Calculated properties

| Compound | Symmetry | System | Functional | Remark | Result | experiment |
|---|---|---|---|---|---|---|
| TiPt2Pd | P4mm | - | PBE | doubtful | average DOS within approximately ±0.2 eV of the Fermi level 1.018 states/eV per atom | - |
| Al2ZrO5 | Cmcm | - | PBEsol | - | m_e* 1.46 m_0 | - |
| trigonal AlBAs2 | P-3m1 | - | LDA | - | average DOS within approximately ±0.2 eV of the Fermi level 0.341 states/eV per atom | - |
| Ru7Pt3 | Amm2 | -2.4% uniaxial strain along [001] | PBEsol | - | average DOS within approximately ±0.2 eV of the Fermi level 1.012 states/eV per atom; energy relative to the unstrained structure 11.73 meV atom⁻¹; uniaxial stress σ (positive in tension) -11.39 GPa | - |
| orthorhombic Sn2GePb | Pmm2 | - | PBE | - | isotropic aggregate V_S 1.750 km/s; Debye temperature from elastic constants 176.9 K | - |
| In4As3Sb | Amm2 | -4.5% biaxial strain in the (001) plane | r2SCAN | - | theoretical band gap E_g 0.00 eV | - |
| monoclinic CaTiCd4Sb4 | P2/m | -1.2% uniaxial strain along [010] | PBE | - | net magnetic moment μ 0.18 Bohr magnetons per atom | - |
| rhombohedral CrNaO2 | R-3m | at 10 GPa | PBEsol | - | avg. Fermi velocity v_F 1.284 10⁵ m/s; maximum spin magnetic moment on a single atom 2.310 Bohr magnetons | - |
| monoclinic PdNi3GeSi3 | Pm | +2% uniaxial strain along [010] | PBE | - | first-shell Si bond distance (max.) 2.685 Å; mean transverse strain ε_trans -0.908 % | - |
| orthorhombic InAg3O2 | Cmce | - | PBEsol | - | lowest q = 0 optical phonon frequency ν_opt (minus sign if imaginary) -37.17 1/cm | - |
| trigonal Al3PAsSb | P3m1 | - | RPBE | - | enthalpy of formation -0.40 eV atom⁻¹ | - |
| hexagonal Mn5Si3 | P6_3/mcm | +1% uniaxial strain along [11-20] | PBEsol | - | volume 11.0 Å^3/atom | unstrained Mn5Si3 (P63/mcm): volume = 12.44 Å³/atom (diffraction) |
| pyrochlore yttrium hafnate | Fd-3m | - | PBEsol | without LO-TO splitting | highest-frequency Γ mode without LO–TO splitting 797 1/cm | - |
| YAlO3 | R32 | -3% uniaxial strain along [0001] | MACE-MPA-0+D3(BJ) (machine-learned potential) | - | volume 11.3 Å^3/atom | unstrained YAlO3 (P63/mmc): volume = 12.34 Å³/atom (diffraction) |
| tetragonal YGaN2 | P4/mmm | - | PBE | - | calculated density 6.018 g/cm^3; average nearest-neighbor distance 2.331 Å; a-axis lattice constant 3.324 Å; unit-cell parameter c 4.662 Å; average distance from the Ga site to its 6 nearest neighbors 2.344 Å | - |
| monoclinic Ga3Nb3N8 | Pm | +2% biaxial strain in the (100) plane | HSE06@PBE | - | theoretical band gap E_g 2.93 eV | - |
| GaS (gallium monosulfide) | - | free-standing 2D crystal | LDA | - | theoretical band gap E_g 2.45 eV | - |
| trigonal ordered Sc0.5Ga0.5N | P3m1 | - | PBE | - | compression modulus 145 GPa | - |
| CaCdBe6S8 | P-42m | - | MACE-MPA-0 (machine-learned potential) | - | compression modulus 71 GPa | - |
| Ta2Nb2AsP3 | Cm | +2.4% biaxial strain in the (010) plane, other dimensions held | PBEsol | - | average DOS within approximately ±0.2 eV of the Fermi level 0.144 states/eV per atom; energy relative to the unstrained structure 23.69 meV atom⁻¹; mean in-plane stress σ_∥ (positive = tensile) 9.731 GPa | - |
| cubic CuS (copper(II) sulphide) | F-43m | - | PBEsol | - | average DOS within approximately ±0.2 eV of the Fermi level 0.790 states/eV per atom; avg. Fermi velocity v_F 5.079 10⁵ m/s | - |
| Al2TaNbO8 | Cm | +1.2% biaxial strain in the (001) plane | PBEsol | doubtful | reciprocal of the direction-averaged inverse hole effective mass 2.884 m_0 | - |
| orthorhombic BaAg2ZrTe4 | Cmm2 | at 4 GPa | MACE-MPA-0 (machine-learned potential) | doubtful: it relaxed to a cell whose proportions differ from the given one's by over 8%; without LO-TO splitting | highest-frequency Γ mode without LO–TO splitting 238 1/cm | - |
| In2AlP2As | P3m1 | +3% biaxial strain in the (0001) plane | PBE | - | energy relative to the unstrained structure 18.21 meV atom⁻¹; mean in-plane stress σ_∥ (positive = tensile) 3.656 GPa | - |
| CuAlO2 | P3m1 | - | MACE-MPA-0 (machine-learned potential) | - | volume 11.7 Å^3/atom | CuAlO2 (R-3m): volume = 10.04 Å³/atom (diffraction) |
| rhombohedral ScYO3 | R32 | - | LDA | doubtful: it includes the strain energy of another functional's geometry | enthalpy of formation -3.90 eV atom⁻¹ | - |
| tetragonal TaMoC2 | P4/mmm | - | LAK | - | average DOS within approximately ±0.2 eV of the Fermi level 0.456 states/eV per atom; avg. Fermi velocity v_F 7.049 10⁵ m/s | - |
| cubic BiSb (bismuth antimonide) | Fm-3m | - | AM05 | - | enthalpy of formation 0.03 eV atom⁻¹ | - |
| rock-salt NaF | Fm-3m | +2% biaxial strain in the (001) plane, other dimensions held | GW (G0W0@PBE) | - | theoretical band gap E_g 10.62 eV | unstrained NaF (Fm-3m): band gap = 11.5 eV (approximate value) |
| rhombohedral ordered AuGa0.25Al1.75 | R3m | - | PBEsol | - | enthalpy of formation -0.43 eV atom⁻¹ | - |
| tetragonal ordered Mg0.6Zn0.4O | I4/mmm | - | revTPSS | - | volume 9.6 Å^3/atom | - |
| orthorhombic ordered Mg0.5Zn0.5O | Cmmm | - | PBE+D3 | - | theoretical band gap E_g 2.04 eV | Mg0.5Zn0.5O (alloy, P63mc): band gap = 4.5 eV (film) |